First-principles data

Calculations on FeNaKF₄ (space group I4mm, tetragonal) (+2% axial strain in the [001] direction) with r²SCAN yield a magnetization M of 0.00 Bohr magnetons per atom. With PBEsol+D3(BJ), we obtain for CuZnPb2O6 (space group R3) (remark: doubtful: the run may have ended in a false, metastable or unconverged electronic or spin state) a magnetization M of 0.00 Bohr magnetons per atom. Calculations on VNb₂N₃ (space group Immm, orthorhombic) with GGA-PBEsol yield a magnetization M of 0.14 Bohr magnetons per atom. With optB88-vdW, we obtain for stannite-type CoCu₂SiS₄ (ε_biax = +1.6% in the (001) plane, all other strains zero) a magnetization M of 0.00 Bohr magnetons per atom. With GGA-PBE, we obtain for PtCo₂Fe₃ (space group P4/mmm, tetragonal) a magnetization M of 1.95 Bohr magnetons per atom. In the lab, GaNi3 (Pm-3m) shows a saturation moment per atom of 0.029 μB (doped with 0.1 at.% Fe; printed per Fe atom, magnetization). Calculations on L12 GaNi₃ with revPBE yield a magnetization M of 0.16 Bohr magnetons per atom. Calculations on Fe₇NiN₂ (space group P4/mmm, tetragonal) with vdW-DF-cx yield a magnetization M of 1.77 Bohr magnetons per atom. With GGA-PBE, we obtain for FeCoB (space group Pbcm) (-0.75% uniaxial strain along [001]) a magnetization M of 1.00 Bohr magnetons per atom. With GGA-PBEsol, we obtain for K2NiF4 (space group I4/mmm) (-1.2% biaxial strain in the (001) plane) a magnetization M of 0.29 Bohr magnetons per atom. As measured, unstrained FeCo2Si (L2_1, Fm-3m) has a saturation moment per atom of 1.5 μB (5 K, bulk, prepared at 1000 C). Calculations on FeCo2Si (space group Fm-3m) (+1% biaxial strain in the (001) plane, other dimensions held) with GGA-PBE yield a magnetization M of 1.38 Bohr magnetons per atom. As measured, unstrained Ni0.75Pd0.25 (alloy, Fm-3m) has a saturation moment per atom of 0.59 μB. Calculations on Ni₃Pd (space group Cmmm, orthorhombic) (+0.5% axial strain in the [001] direction) with PW91 yield a magnetization M of 0.59 Bohr magnetons per atom. Calculations on K2NiF4-type MnSr₂O₄ ((001)-plane biaxial strain: +0.8%) with GGA-PBE yield a magnetization M of 0.00 Bohr magnetons per atom. Calculations on CoMg₃Ge₂O₈ (space group P2₁/c, monoclinic) with r²SCAN yield a magnetization M of 0.21 Bohr magnetons per atom. Calculations on NaB₂VO₆ (space group Pmn2₁, orthorhombic) with PBE+U yield a magnetization M of 0.00 Bohr magnetons per atom. With GGA-PBEsol, we obtain for MnFePtNi (space group Pmmm) (+2.25% shear strain between [100] and [010]) a magnetization M of 0.00 Bohr magnetons per atom. When Mn3MgLi2O8 (P4332) is measured, the net moment is 0.643 μB/atom (roughly, at 1.8 K, by magnetisation measurements, on a polycrystal). Calculations on Mn₃MgLi₂O₈ (space group R3̄m, rhombohedral) with LDA+U yield a magnetization M of 0.64 Bohr magnetons per atom.